PBEsol gives zinc tungsten oxide (ZnWO4) (P2/c) a static dielectric constant of 19. When ZnWO4 (P2/c) is measured, the static permittivity is 15 (microwave permittivity).
PBEsol gives AuAg2Pd6Mg3 (C2/m) (under biaxial strain of +0.8% in the (001) plane) a lowest optical phonon at the zone centre (negative if imaginary) of 56.92 cm⁻¹.
LDA gives lanthanum aluminum germanide (LaAlGe) (P-6m2) (remark: doubtful) a mean Fermi velocity of 3.633 10⁵ m/s.
PBEsol gives InAuAg2 (P4/mmm) a volume of 18 Å³/atom.
MACE-MPA-0 (machine-learned potential) gives Al2ZrSrBa2O9 (P-3m1) an elastic Debye temperature of 495.7 K.
HSE06 gives BiRbSTe (R3m) a density of 5.622 g/cm³, a mean distance to the nearest neighbour of 3.058 Å, a lattice constant a of 4.355 Å, a lattice constant c of 24.50 Å and a mean distance from the Rb site to its 6 nearest neighbours of 3.513 Å.
HISS predicts that Fe6BSi2 (P-62m) has a volume of 11 Å³/atom.
mBEEF predicts that YMgCa2 (P4mm) has a volume of 35 Å³/atom.